Simulation summary

NiCu2Zn intermetallic (Fm-3m, #225) by HSE06 -> volume 11.9 Å^3/atom; vs observed: NiCu2Zn (P4/mmm): volume = 12.01 Å³/atom (diffraction)
Zr2TiS3H3Br3 (Cm, #8) by rev-vdW-DF2 -> volume 17.3 Å^3/atom
Ta5Cu (P2/m) by r²SCAN -> volume 17.1 Å^3/atom
ZnGePAs (R3m, #160), at 1 GPa by LDA -> volume 20.3 Å^3/atom
phi-AgIn2, -3% biaxial strain in the (001) plane by PET-MAD-S 1.6 (machine-learned potential) -> volume 22.0 Å^3/atom; vs observed: unstrained AgIn2 (I4/mcm): volume = 22.17 Å³/atom (diffraction)
Mg2Be3S2Se3 (R3m) by PBEsol -> volume 19.1 Å^3/atom
strontium aluminum telluride SrAl2Te4 (I422, #97) by SevenNet-0 (machine-learned potential) -> volume 34.1 Å^3/atom
WNbCSi (Pmm2, #25) by MS0 -> volume 13.5 Å^3/atom